Formula; Symmetry; Case; Functional; Remark; Result; experiment
In4O4TeSe; Cmmm; -; DFT-PBE; doubtful: it includes the strain energy of another functional's geometry; heat of formation -0.83 eV atom⁻¹; -
InS; C2/m; -; PBE+D3(BJ); -; "lattice parameter a 11.69 Å; unit-cell parameter b 3.973 Å; c-axis lattice parameter 4.240 Å; mass density 5.305 g/cc; nearest-neighbor distance averaged over all atoms 2.553 Å; lattice parameter β (conventional cell) 110.9 °"; InS (Pnnm): density = 5.18 g/cm³
LuSi2NbO8; I-4m2; +1.5% biaxial strain in the (001) plane; DFT-PBE; -; V/N 11.4 Å3/atom; -
CdIn2Te4; P1; -; DFT-r2SCAN; -; V/N 36.3 Å3/atom; CdIn2Te4 (I-4): volume = 34.10 Å³/atom (diffraction)
Nb5N6; P63/mcm; -; PET-OMat-S (machine-learned potential); -; V/N 11.4 Å3/atom; volume = 11.02 Å³/atom (diffraction)
GaAlP2; Pmc2_1; -; DFT-PBEsol; -; reciprocal of the direction-averaged inverse hole effective mass 0.344 m_e; -
Mo2Se3Te; P3m1; -; DFT-HSE06; -; theoretical band gap 1.04 eV; Mo2Se3Te (alloy, P63/mmc): optical gap = 1.42 eV (1 layer, photoluminescence peak)
NbN; Fm-3m; -; vdW-DF-cx; -; V/N 10.6 Å3/atom; volume = 10.52 Å³/atom (diffraction)